Computed values

Ni8Al3C (space group P422) by BEEF-vdW => theoretical E_g 0.00 eV
Bi2ZnMg2CaN6 (space group P1, #1) by HSE06 => theoretical E_g 1.27 eV
La2Al2Se (space group C2/m) by HSE06 => theoretical E_g 0.00 eV
InB4As5 (space group Imm2, #44) by HISS+SOC => theoretical E_g 0.66 eV
CdCaBaSb2 (space group Cmc2_1, #36) by M11 => theoretical E_g 5.35 eV
TiSi5Mo2Ru4 (space group I4/mmm, #139) by HSE06 => theoretical E_g 0.00 eV
Ni2VSi2 (space group I4/mmm, #139) by PBEsol+DMFT => theoretical E_g 0.00 eV
ScYRb2S4 (space group P-3m1, #164) by HSE06 => theoretical E_g 3.04 eV
4Hb-tantalum disulfide, +1% biaxial strain in the (0001) plane by HSEsol => theoretical E_g 0.00 eV
Zn6AuCa2 (space group P-3m1, #164) by r2SCAN => theoretical E_g 0.00 eV
Mg4TeSe3 (space group Pm-3m, #221), -1% biaxial strain in the (111) plane by HSE06 => theoretical E_g 1.98 eV
AlZnScO4 (space group R3m, #160) by r2SCAN+rVV10 => theoretical E_g 3.79 eV
SrGeAs2O8 (space group C2/m, #12) by QSGW => theoretical E_g 7.15 eV
Ba2ZnO3 (space group Immm) by HSE06 => theoretical E_g 2.17 eV
half-Heusler HfPtGe (space group F-43m), +2.4% biaxial strain in the (111) plane, other dimensions held by HSE06 => theoretical E_g 1.28 eV
Ga4PAs2Sb (space group P-42m, #111), on the lattice of Al4PAs2Sb by SCAN+rVV10 => theoretical E_g 0.31 eV
F (fluorine) (space group C2/m, #12) by PBEsol+D3(BJ) => theoretical E_g 2.04 eV
Nb2Se3 (space group P2_1/m, #11) by HSE06 => theoretical E_g 0.00 eV [measured: band gap = 0 eV (a metal, no gap)]
AlGa2IrSc3Ge2 (space group Amm2, #38) by r2SCAN => theoretical E_g 0.00 eV
orthorhombic indium monosulfide by HSE06 => theoretical E_g 1.63 eV [measured: band gap = 2.07 eV (β, orthorhombic, indirect)]
MnScNaCl6 (space group P312, #149) by LDA => theoretical E_g 1.90 eV
CoIr4 (space group I4/m, #87) by vdW-DF-cx => theoretical E_g 0.00 eV
AlWO4 (space group Cmmm, #65), -4.5% uniaxial strain along [001] by HISS => theoretical E_g 0.00 eV
Pb6Se5Te (space group C2/m, #12) by LDA (VWN) => theoretical E_g 0.32 eV